At the LDA level, CaZrO3 in P3m1 (+2% biaxial strain in the (0001) plane, other dimensions held) shows a static dielectric constant of 21.3. Measurements on unstrained CaZrO3 (orthorhombic perovskite, Pnma) find a static permittivity of 30.
At the GGA-PBE level, ordered Si0.5Ge0.5O2 in Cmmm (+3% uniaxial strain along [001]) shows a static dielectric constant of 13.4.
At the GGA-PBE level, Ba2ZrTiO6 in Fm-3m (at 5 GPa) shows a static dielectric constant of 98.2.
According to GGA-PBEsol, ZrO2 in P42/nmc (+3.6% uniaxial strain along [110], other dimensions held) has a static dielectric constant of 176.4. In experiments on unstrained ZrO2 (tetragonal, P42/nmc), the static permittivity is 26 (ceramic, 298 K, at 100 kHz).
At the GGA-PBEsol level, ordered In0.5Al0.5P in P-4m2 (+2% biaxial strain in the (001) plane) (remark: doubtful) shows a static dielectric constant of 12.5.
At the GGA-PBE level, layered LiCoO2 in R-3m (remark: doubtful) shows a static dielectric constant of 17.3.
At the GGA-PBEsol level, ordered Hf0.5Zr0.5O2 in Cmmm (+1.6% uniaxial strain along [001]) shows a static dielectric constant of 32.5. Measurements on Hf0.5Zr0.5O2 (alloy, mixed orthorhombic/tetragonal) find a static permittivity of 61 (298 K, 10 nm ALD film, oxygen-deficient (0.1 s ozone dose), 1 kHz, zero bias, small-signal capacitance).
According to GGA-PBEsol, wurtzite CdTe (remark: doubtful) has a static dielectric constant of 11.6. In experiments on CdTe (zincblende, F-43m), the static permittivity is 10.4 (300 K).
According to GGA-PBEsol, 2H-AlN has a static dielectric constant of 8.6. When AlN (P63mc) is measured, the static permittivity is 8.5 (2H).
According to PBE+D3(BJ), WMoS3Se in P3m1 (at 2 GPa) has a static dielectric constant of 13.4.
At the r²SCAN level, Sc2InN3 in P-3m1 (+2% uniaxial strain along [0001]) shows a static dielectric constant of 44.8.
At the GGA-PBE level, cotunnite PbF2 shows a static dielectric constant of 41.4. Experimentally, PbF2 (phase not stated) has a static permittivity of 26.3 (298 K).
According to GGA-PBE, zinc-blende BP in F-43m (+2.25% biaxial strain in the (001) plane) has a static dielectric constant of 9.3. In experiments on unstrained BP (zincblende, F-43m), the static permittivity is 11 (300 K).
At the PBE+D3(BJ) level, 3R-MoS2 in R3m (at 2 GPa) shows a static dielectric constant of 13.9. Experiment gives MoS2 (2H, P63/mmc) at ambient pressure a static permittivity of 6.28 (along c, infrared reflectivity).
At the r²SCAN level, wurtz-stannite Li2CdSnS4 (+2.4% biaxial strain in the (001) plane) shows a static dielectric constant of 7.8.
According to GGA-PBE, BaCd2P2 in P-3m1 (+1% biaxial strain in the (11-20) plane, other dimensions held) (remark: doubtful) has a static dielectric constant of 25.2.